DFT results

At the r2SCAN level, Ge_{Sb} in Cu3 La3 Sb4 [I4̄3d] (x_Ge = 6.25%) shows a lattice constant a of 9.870 angstrom and a volumetric strain based on volume per atom of -0.579 %. At the r2SCAN level, Hg_{Cd} in Cd1 Ge2 Y2 [P4/mbm] (site fraction 1/6) shows a lattice constant a of 7.312 angstrom, a cell parameter along the c axis of 4.184 angstrom, a ⟨d⟩ from the doped site to its 4 NNs of 2.948 angstrom and a volumetric strain based on volume per atom of 0.004 %. According to r²SCAN+rVV10, Si1 Sn1 Te3 [P3̄1m] has a lattice constant a of 7.114 angstrom, a cell parameter along the c axis of 7.208 angstrom, a theoretical density of 5.568 g/cm³, an avg. NN distance rNN of 2.591 angstrom and an average nearest-neighbor distance around Si (CN = 4) of 2.468 angstrom. At the r2SCAN level, P substituting for Ge (site 5 of 5) in Ge13Si [R3] (1 in 52) shows a lattice constant a of 10.59 angstrom, a cell parameter along the c axis of 9.806 angstrom, a ⟨d⟩ from the doped site to its 4 NNs of 2.414 angstrom and a volumetric strain based on volume per atom of 0.303 %. According to r2SCAN, a vanadium dopant on a zirconium site (site 2 of 2) in Mg2 O8 Zr3 [C2/m] (site fraction 1/6) has a lattice constant a of 10.03 angstrom, a unit-cell edge length b of 6.157 angstrom, a cell parameter along the c axis of 5.390 angstrom, a ⟨d⟩ from the doped site to its 6 NNs of 1.972 angstrom and a volumetric strain based on volume per atom of -2.937 %. According to r2SCAN, Pb substituting for Al in chalcopyrite AgAlS2 [I-42d] (1 in 8) has a lattice constant a of 5.749 angstrom, a cell parameter along the c axis of 10.60 angstrom, a ⟨d⟩ from the doped site to its 4 NNs of 2.660 angstrom and a volumetric strain based on volume per atom of 3.426 %. At the HSE06 level, Ni_{Ga} (4-fold site) in beta-gallium(III) oxide (site fraction 1/12) shows a lattice constant a of 12.29 angstrom, a unit-cell edge length b of 3.037 angstrom, a cell parameter along the c axis of 5.808 angstrom, a ⟨d⟩ from the doped site to its 4 NNs of 1.840 angstrom and a volumetric strain based on volume per atom of -0.103 %. At the r2SCAN level, As_{S} (site 2 of 4) in Mg1 S2 Se2 Zn3 [P3m1] (site fraction 1/12) shows a lattice constant a of 3.961 angstrom, a cell parameter along the c axis of 25.94 angstrom, a ⟨d⟩ from the doped site to its 4 NNs of 2.412 angstrom and a volumetric strain based on volume per atom of 0.553 %. According to HSE06, Sb_{V} (site 3 of 3) in O8 Sn1 V3 [P1] (site fraction 1/9) has a lattice constant a of 3.845 angstrom, a unit-cell edge length b of 6.417 angstrom, a cell parameter along the c axis of 6.551 angstrom, a ⟨d⟩ from the doped site to its 5 NNs of 1.960 angstrom and a volumetric strain based on volume per atom of 1.616 %. According to r2SCAN, Al substituting for As in Cu3AsS4 [Pmn21] (1 in 4) has a lattice constant a of 7.354 angstrom, a unit-cell edge length b of 6.393 angstrom, a cell parameter along the c axis of 6.140 angstrom, a ⟨d⟩ from the doped site to its 4 NNs of 2.256 angstrom and a volumetric strain based on volume per atom of -0.298 %. At the r2SCAN level, Si_{As} in As1 Mn1 Pd5 [P4/mmm] (site fraction 1/4) shows a lattice constant a of 3.953 angstrom, a cell parameter along the c axis of 6.914 angstrom, a ⟨d⟩ from the doped site to its 8 NNs of 2.444 angstrom and a volumetric strain based on volume per atom of -0.861 %. At the PBEsol level, ramsdellite titanium dioxide [Pnma] shows a lattice constant a of 9.388 angstrom, a unit-cell edge length b of 2.945 angstrom and a cell parameter along the c axis of 4.898 angstrom. Experiment gives TiO2 (Pnma) a = 9.459, b = 2.958, c = 4.902 Å (diffraction, on the paper's own axes). At the r2SCAN level, N_{Ge} in Ba4 Ge1 I2 Te1 [P2/m] (site fraction 1/4) shows a lattice constant a of 8.577 angstrom, a unit-cell edge length b of 4.905 angstrom, a cell parameter along the c axis of 8.760 angstrom, a ⟨d⟩ from the doped site to its 6 NNs of 3.080 angstrom and a volumetric strain based on volume per atom of -3.135 %. According to r2SCAN, GeSi3C [Cm] has a lattice constant a of 6.214 angstrom, a unit-cell edge length b of 3.588 angstrom and a cell parameter along the c axis of 15.10 angstrom. At the PBEsol level, a film with its surfaces parallel to the (110) planes of Co1 Ge4 Ir2 (≈10-Å-thick layer, indices in the ordered crystal's lattice basis) shows a lattice constant a of 6.139 angstrom, a unit-cell edge length b of 6.145 angstrom, an avg. NN distance rNN of 2.319 angstrom and a separation of the outermost nuclei along the surface normal of 8.944 angstrom. According to r2SCAN, Ta substituting for Ag in AgInTe2 [I-42d] (12.5% Ta) has a lattice constant a of 6.546 angstrom, a cell parameter along the c axis of 12.90 angstrom, a ⟨d⟩ from the doped site to its 4 NNs of 2.676 angstrom and a volumetric strain based on volume per atom of 1.492 %. According to r2SCAN, Ni_{Hg} in HgTe (mercury telluride) [F4̄3m] (site fraction 1/16) has a lattice constant a of 6.519 angstrom, a ⟨d⟩ from the doped site to its 4 NNs of 2.537 angstrom and a volumetric strain based on volume per atom of -2.437 %. According to r2SCAN, Zn_{Al} (site 2 of 2) in Al1 As3 Ga2 [R3] (site fraction 1/4) has a lattice constant a of 6.899 angstrom, a cell parameter along the c axis of 19.84 angstrom, a ⟨d⟩ from the doped site to its 4 NNs of 2.440 angstrom and a volumetric strain based on volume per atom of -0.337 %. According to r2SCAN, Zn_{Cu} (site 1 of 2) in Cu3 Ni4 Pd1 [P2/c] (site fraction 1/12) has a lattice constant a of 4.354 angstrom, a unit-cell edge length b of 5.140 angstrom, a cell parameter along the c axis of 8.388 angstrom, a ⟨d⟩ from the doped site to its 12 NNs of 2.548 angstrom and a volumetric strain based on volume per atom of 0.351 %. At the r²SCAN+D3(BJ) level, P substituting for Se (site 3 of 7) in Ga5Al3Se7S [P3m1] (3.57% P) shows a lattice constant a of 3.734 angstrom, a cell parameter along the c axis of 31.98 angstrom, a ⟨d⟩ from the doped site to its 3 NNs of 2.313 angstrom and a volumetric strain based on volume per atom of -0.484 %. At the r2SCAN level, Cs3H2F [P-3m1] shows a lattice constant a of 4.398 angstrom and a cell parameter along the c axis of 10.86 angstrom. According to r²SCAN+rVV10, Ge_{S} (site 1 of 2) in TaS₂ (tantalum disulfide) [R3̄m] (x_Ge = 6.25%) has a lattice constant a of 3.368 angstrom, a cell parameter along the c axis of 36.07 angstrom, a ⟨d⟩ from the doped site to its 3 NNs of 2.611 angstrom and a volumetric strain based on volume per atom of 0.082 %. According to r2SCAN, Al8 Cu2 Ir1 Ru1 [C222] has a lattice constant a of 5.015 angstrom, a unit-cell edge length b of 8.425 angstrom and a cell parameter along the c axis of 8.568 angstrom. According to r2SCAN, Ge substituting for P in Zn2Sn2PAs3 [C2] (1 in 4) has a lattice constant a of 13.13 angstrom, a unit-cell edge length b of 5.809 angstrom, a cell parameter along the c axis of 5.796 angstrom, a ⟨d⟩ from the doped site to its 4 NNs of 2.529 angstrom and a volumetric strain based on volume per atom of 0.665 %.